Calculated properties

compound	symmetry	system	measured	functional	volume [Å³/atom]
SeSn6Te	No. 47	1 + 1 superlattice	-	PBEsol	27.9
tetragonal BiOBr	P4/nmm	-	volume = 20.64 Å³/atom (diffraction)	r²SCAN+D3(BJ)	20.9